First-principles data

Crystal & Symmetry & Case & lab value & Method & Remark & Result \\
\hline
cubic ordered NbCoSi$_{0.25}$Ge$_{0.75}$ & P-43m, cubic & - & - & DFT (r2SCAN) & - & electron band mass 0.25 m_0 \\
monoclinic Al$_{2}$B$_{4}$SbPAs$_{4}$ & Cm, monoclinic & - & - & PBEsol+D3(BJ) & doubtful: the gap is so narrow that the bands may be crossed or inverted & theoretical band-gap energy 0.12 eV \\
rhombohedral TiV$_{2}$CrC$_{4}$ & R3m, rhombohedral & - & - & DFT (r2SCAN) & - & density of states within about 0.2 eV of the Fermi energy 0.491 states/eV per atom \\
CdHgS2 & P21/m & - & - & HLE16 & - & harmonic average of the effective mass of holes over crystal directions 0.620 m_0 \\
cubic SiF$_{4}$ & I-43m, cubic & - & volume = 15.83 Å³/atom (diffraction) & PET-OMat-S+D3(BJ) (machine-learned potential) & - & cell volume per atom 15.9 Å³/atom \\
monoclinic C$_{8}$H$_{10}$N$_{2}$ & P2$_{1}$/c, monoclinic & - & volume = 9.35 Å³/atom (295 K, diffraction) & r²SCAN+D3(BJ) & - & cell volume per atom 8.6 Å³/atom \\
Mn2CoGe & F-43m & - & saturation moment per atom = 0.7475 μB (polycrystal, 5 K, SQUID) & rSCAN & - & total magnetic moment per atom 2.23 μB per atom \\
orthorhombic ZnSnS$_{2}$ & Pmmm, orthorhombic & - & - & DFT (r2SCAN) & - & cell volume per atom 20.3 Å³/atom \\
rhombohedral LiSc$_{4}$Ir$_{2}$ & R-3m, rhombohedral & - & - & MACE-MPA-0 (machine-learned potential) & - & cell volume per atom 19.3 Å³/atom \\
trigonal TiMoS$_{2}$Se$_{2}$ & P3m1, trigonal & +1.5% uniaxial strain parallel to [11-20] & - & r²SCAN+D3(BJ) & - & cell length a 3.314 Å; unit cell dimension c 12.47 Å; ρ 5.074 g/cm³; mean nearest-neighbour distance 2.453 Å; shortest S nearest-neighbour distance 2.401 Å; longest S bond length in the first coordination shell 2.435 Å \\
tetragonal SiC & P-4m2, tetragonal & biaxial ε$_{∥}$ = -0.5%, (001) plane & - & DFT (LDA) & - & density of states within about 0.2 eV of the Fermi energy 0.247 states/eV per atom; strain energy 0.522 meV per atom; average of the two in-plane principal stresses (tension taken as positive) -1.305 GPa \\
monoclinic Cu$_{2}$HgSiSeS$_{2}$Te & Cm, monoclinic & - & - & hybrid DFT (HSE06) & - & cell length a 8.175 Å; lattice constant b 8.068 Å; unit cell dimension c 6.754 Å; ρ 5.786 g/cm³; mean nearest-neighbour distance 2.317 Å; lattice angle β of the conventional cell 126.2 degrees \\
AlMo & C2/m & - & - & vdW-DF & - & E$_{form}$ -0.13 eV atom⁻¹ \\
trigonal HfSn$_{2}$S$_{2}$Se$_{4}$ & P3m1, trigonal & - & - & r²SCAN+D3(BJ) & - & E$_{form}$ -0.88 eV atom⁻¹ \\
C8H9NOS & P-1 & at 1.5 GPa & - & r²SCAN+D3(BJ) & doubtful & electron band mass 2.76 m_0 \\
triclinic C$_{16}$H$_{22}$N$_{2}$O$_{4}$S & P1, triclinic & P = 2 GPa & - & PBEsol+D3 & - & theoretical minimum direct band gap 1.441 eV \\
Al3B3Sb4As2 & P3m1 & -2.4% biaxial strain in the (0001) plane & - & DFT (LDA) & - & density of states within about 0.4 eV of the Fermi energy 0.146 states/eV per atom \\
Ge7Si & P-4m2 & -1% uniaxial strain along [100] & - & DFT (PBEsol) & without LO-TO splitting & highest Γ-point phonon frequency 390 cm^-1 \\
tetragonal Ti$_{2}$WHf$_{3}$ & P4/mmm, tetragonal & - & - & hybrid DFT (HSE06) & - & cell volume per atom 19.7 Å³/atom \\
Al4Ni3Ag & P-4m2 & +0.8% uniaxial strain along [001] & - & optB88-vdW & - & density of states within about 0.2 eV of the Fermi energy 0.336 states/eV per atom \\
trigonal PbRh$_{2}$S$_{6}$ & P-31m, trigonal & - & - & DFT (PBEsol) & - & elastic stiffness c33 104.6 GPa; elastic stiffness c44 36.37 GPa; ν$_{H}$ 0.349; aggregate compressional wave velocity V$_{P}$ 4.668 km s⁻¹; transverse sound velocity v$_{t}$ of the polycrystalline aggregate 2.250 km s⁻¹; θ$_{D}$ from the mean sound velocity 283.6 K \\
trigonal AgCu$_{8}$ & P-31m, trigonal & +0.5% uniaxial strain parallel to [1-100] & - & GFN1-xTB (tight binding) & - & strain energy 0.099 meV per atom; applied uniaxial stress (σ > 0 for tension) 0.306 GPa \\
triclinic NaAuI$_{6}$ & P-1, triclinic & - & - & hybrid DFT (HSE06) & - & cell length a 4.827 Å; lattice constant b 7.674 Å; unit cell dimension c 10.56 Å; ρ 4.251 g/cm³; mean nearest-neighbour distance 2.738 Å \\
Z-phase NbCrN & - & +1% uniaxial strain parallel to [110] & - & r²SCAN+rVV10 & - & theoretical band-gap energy 0.00 eV \\